{"compound": "cobalt manganese oxide (CoMnO4)", "space_group": "Pmc21", "method": "r²SCAN+U+rVV10", "exfoliation energy per unit area [meV/Å^2]": 22.0}
{"compound": "GaHgIO6", "space_group": "P-31c", "method": "r²SCAN+rVV10", "density [g/cm³]": 7.36, "formation energy with respect to competing phases [meV atom⁻¹]": -28, "E_coh [eV atom⁻¹]": 3.36}
{"compound": "Ta8Ir8Cu3Ga3Sn5", "space_group": "R3m", "method": "TASK", "calculated Eg,dir^TASK − Eg,fund^TASK [eV]": 0.00}
{"compound": "magnesium tantalum oxide (MgTa10O26)", "space_group": "Pc", "method": "r²SCAN", "bulk modulus K [GPa]": 215}
{"compound": "WO3", "space_group": "P4/nmm", "method": "HSE", "calculated Eg (direct) [eV]": 1.74, "expt.": "WO3 (P21/c): smallest direct gap 3.5 eV (direct optical gap, photoelectrochemical)"}
{"compound": "copper(I) vanadate", "space_group": "Pnma", "method": "r²SCAN+U", "V/N [A^3/atom]": 12}
{"compound": "α-titanium monoxide", "method": "r²SCAN", "bulk modulus K [GPa]": 207}
{"compound": "silver niobium selenide (AgNb2Se4)", "space_group": "Cmce", "method": "r²SCAN", "V/N [A^3/atom]": 23}
{"compound": "lead magnesium oxide (PbMg2O4)", "space_group": "P4122", "method": "HSE", "formation energy from the elements [eV atom⁻¹]": -1.9}
{"compound": "Mg12TeS11", "space_group": "P2/m", "method": "r²SCAN", "formation energy from the elements [eV atom⁻¹]": -1.6}
{"compound": "ordered LiMg0.75Zn2.25InS5", "space_group": "P1", "method": "r²SCAN+rVV10", "modulus of rigidity [GPa]": 24, "E [GPa]": 64}
{"compound": "Al2Ge3Se2(11-26)", "space_group": "R-3m", "method": "r²SCAN+rVV10", "surface energy σ [J m-2]": 1.0}
{"compound": "B-type gadolinium(III) oxide", "method": "r²SCAN", "V/N [A^3/atom]": 14, "expt.": "Gd2O3 (Ia-3): volume 15.80 Å³/atom (293 K, diffraction)"}
{"compound": "Ba4Al6O13", "space_group": "I-43m", "method": "GGA-PBEsol", "magnetization M [μB per atom]": 0.0}
{"compound": "Y4Zr3Ta4C8", "space_group": "C2/m", "method": "r²SCAN", "density [g/cm³]": 7.87, "formation energy with respect to competing phases [meV atom⁻¹]": 93, "E_coh [eV atom⁻¹]": 7.28, "Fermi-level density of states [per eV per atom]": 0.30}
{"compound": "MnZnCu9RbSb4S13", "space_group": "C2", "method": "HSE", "V/N [A^3/atom]": 21}
{"compound": "Mg5Sn3P6Te2", "space_group": "I-43m", "method": "r²SCAN+rVV10", "V/N [A^3/atom]": 27}
{"compound": "terbium iridium silicide (TbIrSi)", "space_group": "Pnma", "method": "GGA-PBEsol", "density [g/cm³]": 11.93, "Fermi-level density of states [per eV per atom]": 0.42}
{"compound": "Sc-Ta-Fe compound ScTaFe4", "space_group": "P-6m2", "method": "r²SCAN", "density [g/cm³]": 8.90, "formation energy with respect to competing phases [meV atom⁻¹]": 13, "E_coh [eV atom⁻¹]": 5.23, "Fermi-level density of states [per eV per atom]": 0.53}
{"compound": "CuGaSiTe4", "space_group": "I222", "method": "HSE", "V/N [A^3/atom]": 32}
{"compound": "SnHgAg2TeSe3", "space_group": "Cm", "method": "r²SCAN+rVV10", "V/N [A^3/atom]": 29}
{"compound": "Fe-Co-Al compound FeCo4Al", "space_group": "C2/m", "method": "r²SCAN", "density [g/cm³]": 7.74, "formation energy with respect to competing phases [meV atom⁻¹]": 57, "E_coh [eV atom⁻¹]": 4.72, "Fermi-level density of states [per eV per atom]": 0.73}
{"compound": "strontium magnesium silicide (Sr10Mg9Si10)", "space_group": "P-4", "method": "r²SCAN", "magnetization M [μB per atom]": 0.0}
{"compound": "UHf3C4", "space_group": "Cmmm", "method": "r²SCAN", "bulk modulus K [GPa]": 231}
{"compound": "KTlLa4O4Te3", "space_group": "P4/mmm", "method": "r²SCAN", "density [g/cm³]": 6.36, "formation energy with respect to competing phases [meV atom⁻¹]": 46, "E_coh [eV atom⁻¹]": 5.51, "Fermi-level density of states [per eV per atom]": 0.11}
{"compound": "Sc-Hf-Au-In compound ScHf7Au8In8", "space_group": "F-43m", "method": "r²SCAN", "formation energy from the elements [eV atom⁻¹]": -0.5}
{"compound": "barium scandium hafnium oxide (Ba4Sc2Hf2O11)", "space_group": "I4/mmm", "method": "r²SCAN", "V/N [A^3/atom]": 15}
{"compound": "h-magnesia", "space_group": "P63/mmc", "method": "HSE", "calculated Eg (direct) [eV]": 5.05, "density [g/cm³]": 3.04, "formation energy with respect to competing phases [meV atom⁻¹]": 50, "expt.": "MgO (Fm-3m): band gap 7.8 eV; MgO (periclase, Fm-3m): density 3.56 g/cm³ (synthetic)"}
{"compound": "hafnium tantalum rhodium antimonide (Hf2Ta4Rh7Sb7)", "space_group": "P1", "system": "interstitial He atom", "method": "r²SCAN", "remark": "in a cell of 20 atoms", "single-atom helium binding energy in the host [eV]": -0.60, "V(host + one He atom) − V(host) [Å³]": 2.2}
{"compound": "cesium calcium lutetium telluride (Cs2CaLu4Te8)", "space_group": "Pmma", "method": "r²SCAN+rVV10", "magnetization M [μB per atom]": 0.0}
{"compound": "mercury cadmium tantalum oxide (HgCdTa2O7)", "space_group": "Imma", "system": "(211)-oriented surface", "method": "r²SCAN", "surface energy σ [J m-2]": 1.2}
{"compound": "scandium tin nitride (Sc18Sn4N17)", "space_group": "R-3m", "method": "r²SCAN+rVV10", "formation energy with respect to competing phases [meV atom⁻¹]": 29, "E_coh [eV atom⁻¹]": 6.37, "Fermi-level density of states [per eV per atom]": 0.17}